Computed values

[r2SCAN] Pb3Zr2S7 (space group I4/mmm): conduction-band effective mass = 0.31 m₀
[WC] RuPt2NiSi4 (space group Pm): net magnetic moment μ = 0.0 Bohr magnetons per atom
[PBE] ordered Nb0.5Ta0.5VO4 (space group Pm), +1.5% biaxial strain in the (001) plane, other dimensions held: calculated energy gap = 0.0 eV
[TPSS] HfTaN2 (space group P-6m2) (remark: doubtful: it includes the strain energy of another functional's geometry): formation enthalpy = -1.5 eV/atom
[PBEsol] Ge2HfN4 (space group P21/m) (remark: doubtful): hole conductivity effective mass (directional harmonic mean) = 1.454 m₀
[PBEsol] spinel MgY2S4 (space group Fd-3m): atomic volume = 24 Å3/atom
[PBE+rVV10L] Ta2SiSe2, sheet, on the lattice of Ta2SiS2: work function φ = 4.7 eV
[optB88-vdW] HfWVC3 (space group P-3m1), at 15 GPa: atomic volume = 10 Å3/atom
[PET-MAD-S 1.6 (machine-learned potential)] WC-type MoP, -3% biaxial strain in the (0001) plane: energy difference ΔE with respect to the unstrained lattice = 28.61 meV/atom, mean in-plane normal stress in the tension-positive convention = -11.19 GPa
[BLYP] Mg2ZnO3 (space group Immm): atomic volume = 10 Å3/atom
[SevenNet-l3i5 (machine-learned potential)] SrPbHf2O6 (space group P4/mmm): minimum optical phonon frequency ω_min at the Γ point (imaginary modes negative) = -91.46 cm^-1
[PET-MAD-S 1.6 (machine-learned potential)] ZrTaTi2Si4 (space group Cmmm): total-energy difference E − E(ordered Pmmm) = -9.568 meV/atom
[LDA] Fe2Co3Pt3 (space group P4mm), +0.5% uniaxial strain along [100]: calculated energy gap = 0.0 eV
[PBEsol] Fe3Si (space group Fm-3m), on the lattice of Fe3Al: calculated energy gap = 0.0 eV [measured: unstrained Fe3Si (Fm-3m): band gap = 0 eV (metallic, no gap)]
[LDA+SOC] tetradymite-type Sb2SeTe2 (space group R-3m), +2% biaxial strain in the (0001) plane (remark: doubtful: so small a gap may close between the k-points): calculated energy gap = 0.1 eV [measured: unstrained Sb2SeTe2 (R-3m): band gap = 0.34 eV (296 K, optical transmission)]
[GFN1-xTB (tight binding)] GaAl6P7 (space group R3m): minimum optical phonon frequency ω_min at the Γ point (imaginary modes negative) = 47.15 cm^-1
[vdW-DF-C09] h-BN (space group P63/mmc), -1% uniaxial strain along [1-100]: atomic volume = 9 Å3/atom [measured: unstrained BN (P63/mmc): volume = 9.04 Å³/atom (diffraction)]
[r2SCAN] ordered W0.5Mo0.5N (space group Pmc21), -3% biaxial strain in the (100) plane: atomic volume = 10 Å3/atom
[r2SCAN+rVV10] TiPtS2Se2 (space group P-3m1) (remark: doubtful): electronic DOS in a window of about ±0.2 eV centered on the Fermi energy = 0.261 states/eV per atom
[HSE06] Al4SbP3 (space group P-43m): calculated energy gap = 1.2 eV
[r2SCAN] Ca2ZnBi2 (space group Ibam): electronic DOS in a window of about ±0.2 eV centered on the Fermi energy = 0.064 states/eV per atom
[PBE] NaMnF3 (space group Pm-3m) (remark: not the ground state): ν_H = 0.348, isotropic aggregate V_P = 5.508 km/s, shear sound speed (polycrystalline) = 2.657 km/s, Debye temperature Θ_D from the average sound velocity = 362.8 K
[PET-MAD-S 1.6 (machine-learned potential)] ordered In0.25Ga0.25Al0.5Sb (space group P3m1), -2% biaxial strain in the (0001) plane: minimum optical phonon frequency ω_min at the Γ point (imaginary modes negative) = 31.32 cm^-1
[PBE] LaGeNO2 (space group Pmma) (remark: without LO-TO splitting): highest optical phonon frequency at Γ = 867 cm^-1
[HSE06@PBE] Sr2ZrSnO6 (space group P4/m): calculated lowest direct band-gap energy E_dir = 5.708 eV
[PBE] SbIn2Bi3 (space group P-6m2), +3% biaxial strain in the (10-10) plane, other dimensions held (remark: doubtful: the k-mesh, or the interpolation on it, may be too coarse): electronic DOS in a window of about ±0.2 eV centered on the Fermi energy = 0.658 states/eV per atom
[r2SCAN] NiFePBr, two-dimensional structure, -0.8% uniaxial strain in its plane, at right angles to a shortest lattice vector: electronic DOS in a window of about ±0.2 eV centered on the Fermi energy = 0.518 states/eV per atom, energy difference ΔE with respect to the unstrained lattice = 0.378 meV/atom, 2D uniaxial stress σ (positive in tension) = -0.533 N/m
[PBE+U] ErAl2 (space group Fd-3m): net magnetic moment μ = 1.1 Bohr magnetons per atom [measured: saturation moment per atom = 2.37 μB (C15)]
[PBE] Pd2Ni2PtSi3 (space group Pm): atomic volume = 14 Å3/atom
[PBE] RbNbN2 (space group R-3m): atomic volume = 15 Å3/atom
[r2SCAN] NaBiS2 (space group P4/mmm): atomic volume = 23 Å3/atom
[PBEsol] RuNiAl2 (space group P4/mmm), +1.6% biaxial strain in the (001) plane: minimum optical phonon frequency ω_min at the Γ point (imaginary modes negative) = 161.2 cm^-1